{"formula": "In4Al2NP5", "sg": "Pm", "case": "Ge substituting for P (site 4 of 5), 1 in 10", "xc": "r2SCAN", "a-axis lattice constant [angstrom]": 6.849, "b lattice parameter [angstrom]": 3.956, "lattice parameter c [angstrom]": 9.852, "average bond length at the dopant site (4 nearest neighbors) [angstrom]": 2.538, "atomic volume change ΔΩ/Ω_0 [%]": 0.876}
{"formula": "IrLaSiN", "sg": "P4/nmm, tetragonal", "case": "C substitutional on N, 1 in 8", "xc": "r2SCAN", "a-axis lattice constant [angstrom]": 4.019, "lattice parameter c [angstrom]": 8.252, "mean distance between the dopant and the closest atom [angstrom]": 1.820, "atomic volume change ΔΩ/Ω_0 [%]": 0.499}
{"formula": "hexagonal Ta2N", "sg": "P-31m, trigonal", "case": "Cd substitutional on Ta, 1 in 18", "xc": "r2SCAN", "a-axis lattice constant [angstrom]": 5.316, "lattice parameter c [angstrom]": 4.932, "average bond length at the dopant site (3 nearest neighbors) [angstrom]": 2.386, "atomic volume change ΔΩ/Ω_0 [%]": 1.149}
{"formula": "SrLaPd2As2", "sg": "P-3m1", "xc": "r2SCAN", "a-axis lattice constant [angstrom]": 4.347, "lattice parameter c [angstrom]": 8.468}
{"formula": "InPdTi", "sg": "P63/mmc, hexagonal", "xc": "r2SCAN", "a-axis lattice constant [angstrom]": 4.642, "lattice parameter c [angstrom]": 5.543, "density [g/cm³]": 8.640, "mean nearest-neighbor separation [angstrom]": 2.711, "minimum nearest-neighbour distance [angstrom]": 2.680}
{"formula": "PbMg4P2As2", "sg": "P4/mmm, tetragonal", "case": "Si substitutional on As (4-fold site), 1 in 8", "xc": "r2SCAN", "a-axis lattice constant [angstrom]": 4.386, "lattice parameter c [angstrom]": 11.50, "average bond length at the dopant site (4 nearest neighbors) [angstrom]": 3.146, "atomic volume change ΔΩ/Ω_0 [%]": -0.002}
{"formula": "Nb2ZrHfSi2", "sg": "I4mm, tetragonal", "xc": "r2SCAN", "a-axis lattice constant [angstrom]": 3.820, "lattice parameter c [angstrom]": 14.72, "density [g/cm³]": 7.913, "mean nearest-neighbor separation [angstrom]": 2.738, "minimum nearest-neighbour distance [angstrom]": 2.701}
{"formula": "AlCr", "sg": "Pnma, orthorhombic", "xc": "PBEsol", "a-axis lattice constant [angstrom]": 8.476, "b lattice parameter [angstrom]": 4.103, "lattice parameter c [angstrom]": 5.802}
{"formula": "Co3Nb", "sg": "P3m1, trigonal", "xc": "PBEsol", "remark": "not the ground state", "a-axis lattice constant [angstrom]": 4.638, "lattice parameter c [angstrom]": 7.590}
{"formula": "stishovite (SiO2)", "sg": "P42/mnm, tetragonal", "xc": "HSE06", "a-axis lattice constant [angstrom]": 4.180, "lattice parameter c [angstrom]": 2.662, "density [g/cm³]": 4.290, "mean nearest-neighbor separation [angstrom]": 1.756, "minimum nearest-neighbour distance [angstrom]": 1.756, "experiment": "a = 4.178 Å (stishovite, 296 K, X-ray diffraction), density 4.29 g/cm³ (stishovite (rutile structure), 298 K)"}
{"formula": "Fe3Co5", "sg": "P4mm", "case": "Ni substituting for Co (site 1 of 5), 1 in 20", "xc": "r2SCAN", "a-axis lattice constant [angstrom]": 2.819, "lattice parameter c [angstrom]": 11.36, "average bond length at the dopant site (8 nearest neighbors) [angstrom]": 2.461, "atomic volume change ΔΩ/Ω_0 [%]": 0.008}
{"formula": "Ni5Cu", "sg": "P4/mmm", "xc": "PBEsol", "a-axis lattice constant [angstrom]": 2.459, "lattice parameter c [angstrom]": 10.44, "density [g/cm³]": 9.391, "mean nearest-neighbor separation [angstrom]": 2.441, "minimum nearest-neighbour distance [angstrom]": 2.435}
{"formula": "AlIn4Sb5", "sg": "I-4, tetragonal", "case": "Ti substitutional on Al, 1 in 4", "xc": "r2SCAN", "a-axis lattice constant [angstrom]": 10.24, "lattice parameter c [angstrom]": 6.502, "average bond length at the dopant site (4 nearest neighbors) [angstrom]": 2.734, "atomic volume change ΔΩ/Ω_0 [%]": 0.529}
{"formula": "In2HgS4", "sg": "I41/amd, tetragonal", "xc": "r2SCAN", "a-axis lattice constant [angstrom]": 7.737, "lattice parameter c [angstrom]": 10.94}
{"formula": "2H-SiC", "case": "Se substitutional on Si, 1 in 18", "xc": "r2SCAN", "a-axis lattice constant [angstrom]": 3.107, "lattice parameter c [angstrom]": 5.071, "average bond length at the dopant site (4 nearest neighbors) [angstrom]": 2.115, "atomic volume change ΔΩ/Ω_0 [%]": 2.605}
{"formula": "MoSn2O6", "sg": "P42/mnm", "case": "S substituting for O (site 1 of 2), 1 in 24", "xc": "r2SCAN", "a-axis lattice constant [angstrom]": 4.781, "lattice parameter c [angstrom]": 9.677, "average bond length at the dopant site (3 nearest neighbors) [angstrom]": 2.324, "atomic volume change ΔΩ/Ω_0 [%]": 3.082}
{"formula": "K2H2VOF5", "sg": "C2/c, monoclinic", "case": "Ti substitutional on vanadium, 1 in 4", "xc": "PBEsol", "a-axis lattice constant [angstrom]": 9.696, "b lattice parameter [angstrom]": 8.006, "lattice parameter c [angstrom]": 7.763, "average bond length at the dopant site (6 nearest neighbors) [angstrom]": 1.938, "atomic volume change ΔΩ/Ω_0 [%]": 0.509}
{"formula": "galena (PbS)", "case": "Ir substitutional on Pb, 1 in 16", "xc": "PBEsol", "a-axis lattice constant [angstrom]": 5.852, "average bond length at the dopant site (6 nearest neighbors) [angstrom]": 2.442, "atomic volume change ΔΩ/Ω_0 [%]": -2.608}
{"formula": "AlFe2Ge", "sg": "Pm-3m, cubic", "case": "As substitutional on Ge (site 1 of 2), 1 in 8", "xc": "r2SCAN", "a-axis lattice constant [angstrom]": 5.676, "average bond length at the dopant site (8 nearest neighbors) [angstrom]": 2.382, "atomic volume change ΔΩ/Ω_0 [%]": 0.090}
{"formula": "Pt4SSe7", "sg": "P3m1", "case": "P substituting for Se (site 1 of 7), 1 in 21", "xc": "r2SCAN+D3(BJ)", "a-axis lattice constant [angstrom]": 3.708, "lattice parameter c [angstrom]": 20.40, "average bond length at the dopant site (3 nearest neighbors) [angstrom]": 2.378, "atomic volume change ΔΩ/Ω_0 [%]": -2.390}
{"formula": "Ag3Au8Sr", "sg": "Cm, monoclinic", "case": "Zn substitutional on Ag (next to 3 Ag, 12 Au and 1 Sr), 1 in 9", "xc": "r2SCAN", "a-axis lattice constant [angstrom]": 9.561, "b lattice parameter [angstrom]": 5.529, "lattice parameter c [angstrom]": 9.641, "average bond length at the dopant site (16 nearest neighbors) [angstrom]": 3.409, "atomic volume change ΔΩ/Ω_0 [%]": 0.428}
{"formula": "Al6In2AsSb7", "sg": "P3m1, trigonal", "xc": "r2SCAN", "a-axis lattice constant [angstrom]": 4.380, "lattice parameter c [angstrom]": 28.88}
{"formula": "CuAu", "sg": "R-3m, rhombohedral", "case": "Pt substitutional on Au, 1 in 16", "xc": "r2SCAN", "a-axis lattice constant [angstrom]": 2.847, "lattice parameter c [angstrom]": 12.61, "average bond length at the dopant site (12 nearest neighbors) [angstrom]": 2.732, "atomic volume change ΔΩ/Ω_0 [%]": -0.439}
{"formula": "Al3In2ScN6", "sg": "Cm, monoclinic", "case": "Cd substitutional on Al (site 2 of 3), 1 in 9", "xc": "r2SCAN", "a-axis lattice constant [angstrom]": 12.31, "b lattice parameter [angstrom]": 3.331, "lattice parameter c [angstrom]": 7.859, "average bond length at the dopant site (4 nearest neighbors) [angstrom]": 2.215, "atomic volume change ΔΩ/Ω_0 [%]": 2.695}
{"formula": "PbFCl-type CaHCl", "sg": "P4/nmm", "xc": "HSE06", "a-axis lattice constant [angstrom]": 3.799, "lattice parameter c [angstrom]": 7.056, "experiment": "a = 3.851, c = 6.861 Å (diffraction)"}
{"formula": "Sc5P4O", "sg": "I4, tetragonal", "case": "vanadium substitutional on Sc (13-fold site), 1 in 15", "xc": "r2SCAN", "a-axis lattice constant [angstrom]": 8.106, "lattice parameter c [angstrom]": 5.281, "mean distance between the dopant and the closest atom [angstrom]": 2.092, "atomic volume change ΔΩ/Ω_0 [%]": -1.192}
{"formula": "Zn8Cu3Ca3", "sg": "C2/m, monoclinic", "case": "Mg substitutional on Zn (5-fold site), 1 in 16", "xc": "r2SCAN", "a-axis lattice constant [angstrom]": 13.28, "b lattice parameter [angstrom]": 9.269, "lattice parameter c [angstrom]": 4.278, "average bond length at the dopant site (5 nearest neighbors) [angstrom]": 2.711, "atomic volume change ΔΩ/Ω_0 [%]": 2.066}
{"formula": "VMoTa2S8", "sg": "Pmm2, orthorhombic", "xc": "r2SCAN+D3(BJ)", "a-axis lattice constant [angstrom]": 3.263, "b lattice parameter [angstrom]": 12.19, "lattice parameter c [angstrom]": 5.645}
{"formula": "MgSrSe2", "sg": "R-3m, rhombohedral", "case": "Rb substitutional on Sr, 1 in 7", "xc": "r2SCAN", "a-axis lattice constant [angstrom]": 4.168, "lattice parameter c [angstrom]": 20.50, "average bond length at the dopant site (6 nearest neighbors) [angstrom]": 3.218, "atomic volume change ΔΩ/Ω_0 [%]": 1.266}
{"formula": "ScBi3O6", "sg": "P21/c", "xc": "r2SCAN", "a-axis lattice constant [angstrom]": 5.677, "b lattice parameter [angstrom]": 6.205, "lattice parameter c [angstrom]": 10.00}
{"formula": "Ga4In4N7As", "sg": "Pm, monoclinic", "case": "Cd substitutional on Ga (site 2 of 4), 25% Cd", "xc": "r2SCAN", "a-axis lattice constant [angstrom]": 6.108, "b lattice parameter [angstrom]": 3.353, "lattice parameter c [angstrom]": 11.85, "average bond length at the dopant site (4 nearest neighbors) [angstrom]": 2.306, "atomic volume change ΔΩ/Ω_0 [%]": 3.767}
{"formula": "Ni9Mn2Sb", "sg": "P4/mmm, tetragonal", "case": "Sn substitutional on Sb, 1 in 4", "xc": "PBEsol", "a-axis lattice constant [angstrom]": 3.582, "lattice parameter c [angstrom]": 10.61, "average bond length at the dopant site (12 nearest neighbors) [angstrom]": 2.583, "atomic volume change ΔΩ/Ω_0 [%]": -0.054}